PET-OMat-S (machine-learned potential) run on Ti2FeCoSb2 (R3m) finished: formation energy = -0.5 eV/atom
DFT-PBEsol run on Al3Sc6InGa2N12 (P-1) finished: formation energy = -1.3 eV/atom
PET-MAD-S 1.6 (machine-learned potential) run on TaMo (C2/m) finished: formation energy = -0.2 eV/atom
r2SCAN-L run on Ca2LaIr (Pnma) (remark: doubtful: it includes the strain energy of another functional's geometry) finished: formation energy = -0.4 eV/atom
r2SCAN+SOC run on Mo2P3As (Cm) (remark: doubtful: it includes the strain energy of another functional's geometry) finished: formation energy = -0.5 eV/atom
DFT-PBEsol run on La3MnGa3Ge2 (P-62m) (remark: not the ground state) finished: formation energy = -0.6 eV/atom
hybrid DFT (HSE06) run on Cs2Pb2STe2 (C2/m) finished: formation energy = -0.8 eV/atom
MS-B86bl run on MgTiZn (P4/nmm) (remark: doubtful: it includes the strain energy of another functional's geometry) finished: formation energy = -0.1 eV/atom
hybrid DFT (HSE06) run on HfZr2PtAu2Al3 (Amm2) finished: formation energy = -0.9 eV/atom
DFT-PBEsol run on FeCoPd2Mn2Ni2 (P2/m) (remark: doubtful) finished: formation energy = 0.1 eV/atom
DFT (r2SCAN) run on Sr4CrMoO8 (Cmmm) finished: formation energy = -2.8 eV/atom
DFT (r2SCAN) run on Ti3Cu3O (Fd-3m) finished: formation energy = -0.9 eV/atom
DFT (LDA) run on Fe9AlGa2 (Immm) (remark: doubtful: it includes the strain energy of another functional's geometry) finished: formation energy = -0.2 eV/atom
GAM run on TiV3O8 (Immm) (remark: doubtful: it includes the strain energy of another functional's geometry) finished: formation energy = -2.0 eV/atom
r2SCAN+SOC run on BaSrLa8Mg2 (I4/mmm) (remark: doubtful: it includes the strain energy of another functional's geometry) finished: formation energy = 0.0 eV/atom
MACE-MPA-0+D3(BJ) (machine-learned potential) run on Y6S3Te5Se (Cm) finished: formation energy = -1.6 eV/atom
hybrid DFT (HSE06) run on ScTaCr4 (F-43m) (remark: doubtful: the reference from which the result counts may be unsound) finished: formation energy = 0.7 eV/atom
hybrid DFT (HSE06) run on TaNbMoMn (P4mm) (remark: doubtful: it includes the strain energy of another functional's geometry) finished: formation energy = 0.2 eV/atom
DFT-PBEsol run on TiNb3MoNi (I4/mmm) finished: formation energy = -0.1 eV/atom
r2SCAN+SOC run on Ta2VRu5 (Pbam) (remark: doubtful: it includes the strain energy of another functional's geometry) finished: formation energy = -0.4 eV/atom
MACE-MPA-0 (machine-learned potential) run on La7YO12 (Pm) finished: formation energy = -3.5 eV/atom
PET-OMAD-S (machine-learned potential) run on chalcopyrite CdSiAs2 (I-42d) finished: formation energy = -0.1 eV/atom; vs observed: formation enthalpy = -74.5 kJ/mol
DFT (r2SCAN) run on BaZrO3 (R-3) finished: formation energy = -3.5 eV/atom; vs observed: BaZrO3 (Pm-3m): formation enthalpy = -1780 kJ/mol, or -3.689 eV/atom (298 K, Barin's thermochemical tables)